DFT results

| compound | space group | system | observed | functional | remark | magnetization M [μ_B/atom] |
|---|---|---|---|---|---|---|
| thortveitite-type Co2As2O7 | - | at 15 GPa | - | r2SCAN | - | 0.55 |
| tetragonal CoIn2Cu | No. 123 | - | - | HSE12s | not the ground state; doubtful: it relaxed to a cell whose proportions differ from the given one's by over 8% | 0.50 |
| trigonal Mn3Co4Ge2 | No. 164 | - | - | PBEsol+SOC | - | 1.39 |
| β1-Mg3Nd | - | - | - | HSE12 | doubtful: the run may have ended in a false, metastable or unconverged electronic or spin state | 1.03 |
| tetragonal Mn2PtGe | No. 123 | -1.2% axial strain in the [100] direction | - | r2SCAN | - | 1.97 |
| MgMn2O3 | Immm | on the lattice of MgCu2O3 | - | r2SCAN | - | 1.66 |
| LiRuAs2O6 | R3 | - | - | PBEsol | not the ground state | 0.30 |
| cubic TiCo2Ge | No. 225 | +2% biaxial strain parallel to (110), zero out-of-plane strain | unstrained TiCo2Ge (L2_1, Fm-3m): saturation moment per atom 0.485 μB | SCAN | - | 0.50 |
| AuFe2Zn | P4/mmm | - | - | r²SCAN+SOC | - | 1.42 |
| rhombohedral ScSbNi2O6 | No. 146 | -1.5% isotropic strain within the (11-20) plane | - | r2SCAN | not the ground state | 0.40 |
| Mg3Pt6CoNi2 | C2/m | - | - | PBEsol+SOC | - | 0.29 |
| hexagonal GdIr | No. 194 | - | - | HSE06 | - | 3.59 |
| cubic FeMo2Mn | No. 216 | - | - | MS2 | doubtful | 0.76 |
| orthorhombic Ni2Ta4S7O5 | No. 38 | - | - | r2SCAN | - | 0.06 |
| trigonal HfCrSi2C4 | No. 156 | fixed HfTaSi2C4 cell | - | PBEsol | - | 0.25 |
| tetragonal RhAg5 | No. 123 | - | - | HSE06 | - | 0.20 |
| rhombohedral MgLa2VO6 | No. 148 | - | - | PBEsol | - | 0.10 |
| 2H-VTe2 | P63/mmc | - | - | LDA | - | 0.24 |
| orthorhombic WRuCoNi | No. 47 | - | - | PBEsol+SOC | - | 0.18 |
| tetragonal LaCo2In2B | No. 123 | - | - | PBEsol | - | 0.23 |
| trigonal ReFeNi | No. 156 | - | - | r²SCAN+SOC | not the ground state | 1.03 |
| monoclinic Ti2Au3 | No. 12 | - | - | r2SCAN | - | 0.44 |
| fct FePt | - | - | net moment 1.7 μB/atom | r²SCAN+rVV10 | - | 1.76 |
| rhombohedral CoPt | No. 166 | fixed RhPt cell | unstrained CoPt (tetragonal, P4/mmm): saturation moment per atom 1.18 μB | optB86b-vdW | - | 1.04 |
| Li2CrOBr5 | Cm | - | - | PBEsol+SOC | - | 0.11 |
| rhombohedral Fe2Mn2Al | No. 166 | - | - | PBEsol+SOC | - | 2.03 |
| tetragonal TiV2Mn3 | No. 123 | - | - | PBEsol | - | 0.08 |
| tetragonal ScNb2Mn3 | No. 123 | at 4 GPa | - | SCAN | doubtful: the cells may be in different spin or electronic states, so their differences needn't come from the stated change | 1.02 |
| Sr2FeO2F2 | I4/mmm | - | - | PBEsol+SOC | - | 0.46 |
| orthorhombic Ni3Pd | No. 69 | - | Ni0.75Pd0.25 (alloy, Fm-3m): saturation moment per atom 0.59 μB | optPBE-vdW | - | 0.57 |
| tetragonal Ti3Pd2Zn | No. 99 | - | - | MGGAC | - | 0.16 |
| cubic Ni7Cu | No. 225 | - | - | LDA | - | 0.47 |